Simulation summary

Crystal & Space group & Case & Method & Remark & Result & experiment \\
\hline
In₆TeS₂Se₃ & No. 8 & V_S⁰ defect (site 2 of 2), periodic cell with 36 atoms & HSE06+D3(BJ) & - & calculated largest eigenvalue gap in the neighborhood of the Fermi level 0.996 eV; calculated occupied-unoccupied gap 0.996 eV & - \\
α-Ga₂O₃ & - & As_Ga defect, 1 out of 16 & HSE06 hybrid DFT & - & calculated largest eigenvalue gap in the neighborhood of the Fermi level 2.832 eV; calculated occupied-unoccupied gap 2.832 eV & undoped Ga2O3 (α, corundum, R-3c): band gap 5.1 eV \\
barium scandium tantalum oxide (Ba₂ScTaO₆) & No. 38 & Sc_Ba⁰ defect, periodic cell with 30 atoms & HSE06 hybrid DFT & - & calculated largest eigenvalue gap in the neighborhood of the Fermi level 3.236 eV; calculated occupied-unoccupied gap 0.000 eV & undoped Ba2ScTaO6 (Fm-3m): band gap 4.66 eV (powder, diffuse reflectance) \\
Ge₃Si₅ & No. 115 & Hᵢ⁰ defect, periodic cell with 32 atoms & DD-RSH-CAM & - & calculated largest eigenvalue gap in the neighborhood of the Fermi level 0.588 eV; calculated occupied-unoccupied gap 0.000 eV & - \\
Zn₆STe₅ & No. 6 & - & vdW-DF-cx & - & calculated largest eigenvalue gap in the neighborhood of the Fermi level 0.735 eV; calculated occupied-unoccupied gap 0.735 eV & - \\
Cd2ZnSe3 & Imm2 & - & HSE06 hybrid DFT & - & calculated largest eigenvalue gap in the neighborhood of the Fermi level 1.673 eV; calculated occupied-unoccupied gap 1.673 eV & Cd2ZnSe3 (alloy, P63mc): band gap 1.99 eV (295 K, photoluminescence) \\
Ag2ClBr & I-42d & - & M08-SO & - & calculated largest eigenvalue gap in the neighborhood of the Fermi level 4.864 eV; calculated occupied-unoccupied gap 4.864 eV & - \\
SrPtPoO₆ & No. 149 & - & r²SCAN0 & - & calculated largest eigenvalue gap in the neighborhood of the Fermi level 3.280 eV; calculated occupied-unoccupied gap 3.280 eV & - \\
magnesium manganese chromium selenide (MgMnCr₄Se₈) & No. 119 & Cd_Cr defect, 1 out of 8 & SCAN+rVV10 & - & calculated largest eigenvalue gap in the neighborhood of the Fermi level 0.581 eV; calculated occupied-unoccupied gap 0.000 eV & - \\
trigonal Se & No. 152 & Mg_Se defect, 1.85% Mg-doped & rVV10 & - & calculated largest eigenvalue gap in the neighborhood of the Fermi level 0.465 eV; calculated occupied-unoccupied gap 0.465 eV & undoped Se (hexagonal, P3121): band gap 1.74 eV (300 K, direct) \\
Al₃P₂Sb & No. 119 & Si_Al defect (next to 2 P and 2 Sb), 1 out of 15 & DFT (PBEsol) & - & calculated largest eigenvalue gap in the neighborhood of the Fermi level 0.768 eV; calculated occupied-unoccupied gap 0.000 eV & - \\
Cs₁₂Pt₆CP₁₁ & No. 1 & - & WC & doubtful & calculated largest eigenvalue gap in the neighborhood of the Fermi level 0.400 eV & - \\
Mg₂PN₃ & No. 36 & Sb_Mg defect, 1 out of 16 & RS-DDH & - & calculated largest eigenvalue gap in the neighborhood of the Fermi level 2.182 eV; calculated occupied-unoccupied gap 2.182 eV; total spin moment per cell 1 μ_B; largest atomic spin magnetic moment 0.173 μ_B & undoped Mg2PN3 (Cmc21): band gap 5.0 eV (powder, diffuse reflectance) \\
2H-SiC & No. 186 & Pd_Si defect, 1 out of 24 & HSE06 hybrid DFT & - & calculated largest eigenvalue gap in the neighborhood of the Fermi level 1.173 eV; calculated occupied-unoccupied gap 1.145 eV; total spin moment per cell 2 μ_B; largest atomic spin magnetic moment 0.442 μ_B & undoped SiC (2H, P63mc): band gap 3.2 eV \\
keatite (SiO₂) & - & Se_Si defect (site 1 of 2), 1 out of 12 & r2SCAN meta-GGA & - & calculated largest eigenvalue gap in the neighborhood of the Fermi level 4.638 eV; calculated occupied-unoccupied gap 4.638 eV & undoped SiO2 (phase not stated): band gap 9.0 eV (indirect) \\
cadmium mercury zinc telluride (CdHg₂ZnTe₄) & No. 115 & In_Cd defect, 1 out of 4 & r2SCAN meta-GGA & - & calculated largest eigenvalue gap in the neighborhood of the Fermi level 0.238 eV; calculated occupied-unoccupied gap 0.000 eV & - \\
Ga₄AlPSb₄ & No. 44 & - & DD-RSH-CAM+SOC & - & calculated largest eigenvalue gap in the neighborhood of the Fermi level 0.576 eV; calculated occupied-unoccupied gap 0.576 eV & - \\
scandium aluminum nitride (Sc₆AlN₇) & No. 71 & - & HSE06 hybrid DFT & - & calculated largest eigenvalue gap in the neighborhood of the Fermi level 1.134 eV; calculated occupied-unoccupied gap 1.134 eV & - \\
indium gallium aluminum antimonide (In₂Ga₃Al₃Sb₈) & No. 1 & V_In⁰ defect (site 1 of 2), periodic cell with 32 atoms & HSE06 hybrid DFT & - & calculated largest eigenvalue gap in the neighborhood of the Fermi level 0.441 eV; calculated occupied-unoccupied gap 0.000 eV & - \\
scandium indium gallium nitride (Sc₂In₃GaN₆) & No. 156 & Ga_Sc⁰ defect (site 1 of 2), periodic cell with 36 atoms & DD-RSH-CAM & - & calculated largest eigenvalue gap in the neighborhood of the Fermi level 2.257 eV; calculated occupied-unoccupied gap 2.257 eV & - \\
barium strontium gallium oxide (BaSrGa₄O₈) & No. 162 & V_Ga⁰ defect, periodic cell with 42 atoms & HSE06 hybrid DFT & - & calculated largest eigenvalue gap in the neighborhood of the Fermi level 2.650 eV; calculated occupied-unoccupied gap 0.381 eV; total spin moment per cell 3 μ_B; largest atomic spin magnetic moment 0.733 μ_B & - \\
Sn₂Pt₂S₅Se₃ & No. 6 & - & optB88-vdW & - & calculated largest eigenvalue gap in the neighborhood of the Fermi level 0.554 eV; calculated occupied-unoccupied gap 0.554 eV & - \\
K₂Pt intermetallic & No. 225 & Sr_K defect, 1 out of 16 & HSE06 hybrid DFT & - & calculated largest eigenvalue gap in the neighborhood of the Fermi level 1.752 eV; calculated occupied-unoccupied gap 0.000 eV & - \\
rubidium potassium fluoride (Rb₄KF₅) & No. 71 & Fᵢ⁰ defect, periodic cell with 30 atoms & r2SCAN meta-GGA & - & calculated largest eigenvalue gap in the neighborhood of the Fermi level 5.002 eV; calculated occupied-unoccupied gap 1.443 eV & - \\